Calculated properties

When NbGe$_{2}$ in I4/mmm, no. 139 (with the lattice vectors of VGe$_{2}$) is calculated with DFT (r2SCAN) (remark: without LO-TO splitting), the highest Γ-point phonon frequency is 258 cm^-1.
We ran hybrid DFT (HSE06) on SrPbTe$_{2}$ in R$\bar{3}$m, no. 166 and found that its calculated VBM–CBM gap is 2.14 eV.
We ran DFT-PBEsol on La$_{2}$AsN in P4/mmm, no. 123 and found that its lowest optical phonon frequency at Γ (imaginary shown as negative) is -219.6 cm^-1.
When Ge6Se5Te in C2/m is calculated with BLYP, the calculated VBM–CBM gap is 0.48 eV.
In experiments on CaO (Fm-3m) at ambient pressure, the volume is 13.95 Å³/atom (298 K, diffraction). We ran rigid-ion Morse (force field) on CaO (at 12 GPa) and found that its cell volume per atom is 12.6 Å³ per atom.
In the lab, unstrained Ba2GeSe4 (P21/m) shows a volume of 30.72 Å³/atom (diffraction). When Ba$_{2}$GeSe$_{4}$ in Ama2, no. 40 (-0.8% biaxial strain parallel to (001)) is calculated with DFT-PBEsol, the cell volume per atom is 31.0 Å³ per atom.
We ran DFT (r2SCAN) on SrMgZnAl$_{2}$ in I$\bar{4}$m2, no. 119 and found that its crystallographic density D$_{x}$ is 3.311 g/cm3, its mean NN distance is 2.829 angstrom, its a-axis lattice constant is 4.488 angstrom, its c-axis length is 11.52 angstrom and its average of the 5 shortest interatomic distances from the Al site is 2.715 angstrom.
When HfTi$_{3}$Ge$_{2}$C$_{6}$ in P3m1, no. 156 is calculated with DFT (r2SCAN), the cell volume per atom is 13.2 Å³ per atom.
We ran DFT-PBEsol on Rb$_{2}$TiF$_{4}$Cl$_{2}$ in C2/m, no. 12 and found that its elastic Debye temperature θ$_{D}$ is 184.4 K.
When rock-salt HfN (under biaxial strain of +2% in the (111) plane, other dimensions fixed) is calculated with hybrid DFT (HSE06), the near-Fermi-level density of states (DOS, window half-width ≈ 0.2 eV) is 0.274 states/eV per atom, the mean Fermi velocity ⟨v$_{F}$⟩ is 11.97 10⁵ m/s, the energy relative to the unstrained structure is 17.95 meV atom⁻¹ and the average in-plane stress (tensile positive) is 12.02 GPa.
Experiment gives CsNO3 (P31) a bulk modulus of 19.2 GPa. We ran MACE-MPA-0 (machine-learned potential) on CsNO$_{3}$ in R3m, no. 160 and found that its K$_{0}$ is 15 GPa.
When W$_{3}$NbC$_{2}$N$_{2}$ in Pmm2, no. 25 (with the lattice vectors of Ta$_{3}$NbC$_{2}$N$_{2}$) is calculated with PBEsol+SOC, the near-Fermi-level density of states (DOS, window half-width ≈ 0.2 eV) is 0.290 states/eV per atom.
We ran hybrid DFT (HSE06) on AsCl6Cs2Na in Fm-3m and found that its frequency of the highest optical mode at Γ in the computed cell is 274.3 cm^-1.
When SrPtGa in P6$_{3}$/mmc, no. 194 is calculated with DFT (r2SCAN), the formation enthalpy is -0.90 eV/atom.
We ran hybrid DFT (HSE06) on RbIF$_{2}$ in P6$_{3}$/mmc, no. 194 and found that its calculated minimum direct band gap is 3.436 eV.
When CaTiSb$_{2}$ in R3m, no. 160 is calculated with AM05, the lowest optical phonon frequency at Γ (imaginary shown as negative) is 111.9 cm^-1.
When HP1-SiS$_{2}$ (at 8 GPa) is calculated with DFT (LDA), the lowest optical phonon frequency at Γ (imaginary shown as negative) is 96.20 cm^-1.
When AgInGa$_{4}$Te$_{4}$Se$_{4}$ in P$\bar{4}$2m, no. 111 is calculated with DFT (r2SCAN) (remark: doubtful), the reciprocal of the direction-averaged inverse hole effective mass is 0.315 mₑ.
When Ca$_{2}$Pd$_{3}$ in Immm, no. 71 is calculated with DFT-PBEsol, the lowest optical phonon frequency at Γ (imaginary shown as negative) is 73.19 cm^-1, the electron-phonon coupling strength λ is 0.121 and the electron mean free path (EMFP) at 300 K is 24.43 nm.
When Sr2ScAlO6 in Fm-3m is calculated with SCAN, the cell volume per atom is 12.2 Å³ per atom.
We ran vdW-DF3-opt2 on AgAu$_{2}$TeSe$_{3}$I in Cm, no. 8 (uniaxial strain ∥ [001]: +3%) (remark: doubtful: it relaxed to a cell whose proportions differ from the given one's by over 8%) and found that its calculated VBM–CBM gap is 0.55 eV.
When Cu$_{3}$SbTe$_{4}$ in P$\bar{4}$3m, no. 215 is calculated with hybrid DFT (HSE06), the cell volume per atom is 28.1 Å³ per atom.
In the lab, unstrained Co2FeAl (Heusler, Fm-3m) shows a saturation moment per atom of 1.3 μB (polycrystal, 4.2 K, SQUID magnetometry). We ran PBEsol+SOC on L21 Co$_{2}$FeAl (-2% biaxial strain parallel to (001)) and found that its total magnetic moment per atom is 1.23 μB/atom.
We ran r2SCAN+D3(BJ) on GaBrI$_{2}$ in Cm, no. 8 and found that its cell volume per atom is 38.0 Å³ per atom.
We ran HISS+SOC on In$_{2}$Sb in P6$_{3}$/mmc, no. 194 and found that its cell volume per atom is 26.7 Å³ per atom.
When GaAlB2P4 in Pm is calculated with DFT (LDA), the cell volume per atom is 15.4 Å³ per atom.
We ran MACE-MPA-0 (machine-learned potential) on YLuAgO$_{2}$ in I4mm, no. 107 and found that its formation enthalpy is -2.52 eV/atom.
When PbBi$_{2}$S$_{4}$ in R$\bar{3}$m, no. 166 is calculated with DFT (LDA), the electron band mass is 0.19 mₑ.
We ran r2SCAN+rVV10 on Ti5Ir in Cmmm and found that its cell volume per atom is 16.0 Å³ per atom.
When Cd$_{4}$ZnSTe$_{4}$ in R3m, no. 160 (-0.5% biaxial strain parallel to (11$\bar{2}$0)) is calculated with PET-MAD-S 1.6 (machine-learned potential) (remark: without LO-TO splitting), the highest Γ-point phonon frequency is 270 cm^-1.
When hexagonal Al$_{4}$SiC$_{4}$ (uniaxial strain ∥ [11$\bar{2}$0]: +2.25%) is calculated with r2SCAN+D3(BJ)-ATM, the static dielectric constant κ is 14.8.
We ran DFT-PBEsol on Ti$_{2}$TaBi in P4/mmm, no. 123 and found that its elastic Debye temperature θ$_{D}$ is 313.9 K.